{"formula": "hcp copper", "sg": "P63/mmc", "xc": "DFT (PBE)", "atomic volume [Å3/atom]": 11.9, "experimental value": "Cu (Fm-3m): volume 11.81 Å³/atom (diffraction)"}
{"formula": "GeC3O8", "sg": "C2", "xc": "DFT (PBEsol)", "calculated smallest direct gap [eV]": 4.200}
{"formula": "Zr2SrBaO6", "sg": "Fm-3m", "xc": "HSE06@PBE", "calculated smallest direct gap [eV]": 5.147}
{"formula": "Al2Fe3Mo3C2", "sg": "P-4m2", "case": "at 4 GPa", "xc": "DFT (PBE)", "ΔV/V0 [%]": -1.814}
{"formula": "AlGaO3", "sg": "R-3c", "xc": "HSE06 hybrid DFT", "calculated smallest direct gap [eV]": 4.831, "experimental value": "AlGaO3 (alloy, R-3c): band gap 6.45 eV (film, XPS energy-loss onset)"}
{"formula": "AlScN2", "sg": "P4/mmm", "case": "-2% biaxial strain in the (001) plane", "xc": "DFT (PBE)", "remark": "doubtful", "mean electronic dielectric constant ε∞": 10.10}
{"formula": "HgCd3Te4", "sg": "Pm", "case": "+1.5% uniaxial strain along [010]", "xc": "DFT (PBE)", "longest center-to-vertex distance in the Cd coordination polyhedron [Å]": 2.869, "average lateral strain [%]": -0.493}
{"formula": "Ag5PS4Cl2", "sg": "Amm2", "case": "+3% uniaxial strain along [001]", "xc": "DFT (PBEsol)", "effective mass of electrons [mₑ]": 0.23}
{"formula": "TmMn2GeC", "sg": "Cmcm", "xc": "DFT (PBE)", "atomic volume [Å3/atom]": 14.0}
{"formula": "BiNaSe2", "sg": "P4/mmm", "case": "on the lattice of NaBiS2", "xc": "r2SCAN meta-GGA", "⟨dNN⟩ [Å]": 2.762, "mean bond length between the Se site and its 6 nearest neighbours [Å]": 2.835}
{"formula": "rock-salt VN", "sg": "Fm-3m", "case": "on the lattice of TiN", "xc": "PET-OMat-S (machine-learned potential)", "longitudinal sound velocity vl (polycrystalline) [km s⁻¹]": 8.347, "isotropic aggregate VS [km s⁻¹]": 5.061, "elastic-constant Debye temperature TD [K]": 782.8, "experimental value": "unstrained VN (Fm-3m): Debye temperature 420 K (calorimetric)"}
{"formula": "potassium tetrathioantimonate", "sg": "Cmc21", "case": "+2% biaxial strain in the (001) plane", "xc": "DFT (PBE)", "longest center-to-vertex distance in the S coordination polyhedron [Å]": 2.377, "out-of-plane strain normal to (001) [%]": -0.810}
{"formula": "10H-carborundum", "sg": "P3m1", "case": "+1% uniaxial strain along [1-100]", "xc": "GFN1-xTB (tight binding)", "effective mass of electrons [mₑ]": 0.61, "experimental value": "unstrained SiC (phase not stated): electron mass 0.6 m_e (mean value)"}
{"formula": "zinc-blende CdTe", "sg": "F-43m", "xc": "HSE06 hybrid DFT", "calculated smallest direct gap [eV]": 1.374, "experimental value": "band gap 1.44 eV (β, 300 K)"}
{"formula": "cubic perovskite cesium trifluorozincate", "xc": "PET-MAD-S 1.6 (machine-learned potential)", "remark": "without LO-TO splitting", "highest optical phonon frequency at Γ [1/cm]": 292}
{"formula": "PtAu", "sg": "P4/mmm", "xc": "EAM (force field)", "remark": "doubtful: it relaxed to a cell whose proportions differ from the given one's by over 8%", "atomic volume [Å3/atom]": 16.0}